First-principles data

Co2AlPb2 [P-3m1] (biaxial ε∥ = -1%, (0001) plane) was studied in EAM (force field), where its V/N equals 22 A^3/atom.

Within MACE-MPA-0 (machine-learned potential), Li2NbBiO6 [R3] (+2.4% biaxial strain in the (0001) plane) is found to have a V/N of 13 A^3/atom.

Within GFN1-xTB (tight binding), NbTi3C4 [R-3m] is found to have a lowest ω_opt(Γ) (< 0 if imaginary) of 123.2 1/cm.

Within rev-vdW-DF2, VSeTe [P-6m2] (biaxial ε∥ = -1.2%, (0001) plane) is found to have a V/N of 22 A^3/atom.

Within DFT (PBEsol), NbN [Fm-3m] is found to have a polycrystalline longitudinal sound velocity of 7.828 km/s, a transverse wave speed cT in a polycrystalline solid of 4.023 km/s and a Debye temperature from elastic wave velocities of 612.7 K. In the lab, it shows a Debye temperature of 363 K (calorimetric, heat capacity). In the lab, NbN (hexagonal epsilon-NbN, P63/mmc) shows a longitudinal speed of sound of 8.77 km/s (ceramic, 300 K, ultrasonic interferometry) and a transverse speed of sound of 4.91 km/s (ceramic, 300 K, ultrasonic interferometry).

Within vdW-DF-cx, ZrOs [Pm-3m] is found to have a N(E) within ~0.2 eV of EF of 0.207 states/eV per atom and an average electron speed at the Fermi level of 9.307 10⁵ m/s.

In6Cr2SnO8 [Immm] was studied in PBE+U, where its a-axis lattice constant equals 7.310 Å, its lattice constant b equals 7.334 Å and its c equals 11.12 Å.

Ba2ZrSnO6 [P4/mmm] (cell parameters taken from Pb2ZrSnO6) was studied in DFT (PBE), where its calculated E_gap equals 2.2 eV. In the lab, unstrained BaZr0.5Sn0.5O3 (alloy, Pm-3m) shows a band gap of 4.2 eV (UV-vis diffuse reflectance at room temperature).

Within GW (G0W0@PBE), Mg2TiSiO6 [R3] (at 3 GPa) is found to have a calculated lowest direct bandgap of 5.833 eV.

Within DFT (PBE), Mg2GeHfO6 [R3] (remark: doubtful) is found to have a direction-averaged hole mass mh (harmonic mean) of 1.692 m_0.

Within DFT (PBE), cubic Laves phase HfNi2 is found to have a D_calc of 11.80 g/cm3, a mean nearest-neighbor separation of 2.592 Å, an a-axis lattice constant of 6.932 Å and an average nearest-neighbor distance at the 6-coordinate Ni site of 2.451 Å. Experiment gives it a = 6.906 Å (diffraction).

GeSi7 [P-43m] (-1.5% biaxial strain in the (001) plane) was studied in Tersoff (force field) (remark: without LO-TO splitting), where its highest phonon wavenumber at q = 0 (without LO–TO splitting) equals 540 1/cm.

CdI2-type magnesium diiodide was studied in PBEsol+D3, where its bulk modulus K equals 22 GPa.

Within DFT (PBEsol), hexagonal diamond elemental silicon [P6_3/mmc] (remark: doubtful) is found to have a mean clamped-ion dielectric constant of 13.43. Experimentally, Si (diamond, Fd-3m) has an electronic permittivity of 11.9 (298 K).

Within PET-OMAD-S (machine-learned potential), Sr3ZrSn2O9 [Cmmm] (biaxial ε∥ = -2%, (010) plane) is found to have a total energy per atom referenced to zero strain of 10.59 meV/atom and an average in-plane stress (σxx + σyy)/2 (tensile > 0) of -6.447 GPa.

A 2D sheet of In2GaSe4 (-1.5% in-plane biaxial strain) was studied in PBE+D3(BJ), where its N(E) within ~0.2 eV of EF equals 0.442 states/eV per atom.

titanium(IV) oxide [P3_221] (+1.6% uniaxial deformation along [1-100], cell otherwise fixed) was studied in GFN1-xTB (tight binding) (remark: doubtful), where its electron effective mass m* equals 2.02 m_0. In the lab, unstrained TiO2 (anatase, I41/amd) shows an electron mass of 1 m_e (single crystal).

Within r2SCAN meta-GGA, SrCaTi2O6 [P4/mmm] is found to have a calculated E_gap of 2.4 eV.

Within DFT (PBEsol), barium aluminum tantalate [P4/mmm] (biaxial ε∥ = +2%, (001) plane) (remark: doubtful) is found to have an electron effective mass m* of 0.43 m_0.

CuNbO3 [R-3c] was studied in MACE-MPA-0 (machine-learned potential), where its V/N equals 12 A^3/atom. In experiments on CuNbO3 (C2/m), the volume is 13.54 Å³/atom (diffraction).

Within DFT (PBEsol), lithium metatantalate [R-3c] (-2.25% axial strain in the [1-100] direction) is found to have a total energy per atom referenced to zero strain of 4.134 meV/atom and a uniaxial stress (tension positive) of -5.576 GPa.

AuAgCd2 [Fm-3m] was studied in r2SCAN+D3(BJ), where its V/N equals 18 A^3/atom. Experimentally, AuAgCd2 (Fm-3m) has a volume of 18.35 Å³/atom (diffraction).

Within r2SCAN meta-GGA, a 2D sheet of Sc2SSeTe (remark: doubtful) is found to have a VBM depth below vacuum of 6.0 eV.

Within DFT (PBE), ZrVTi2Si4 [Pmmm] is found to have an enthalpy of formation of -0.5 eV/atom.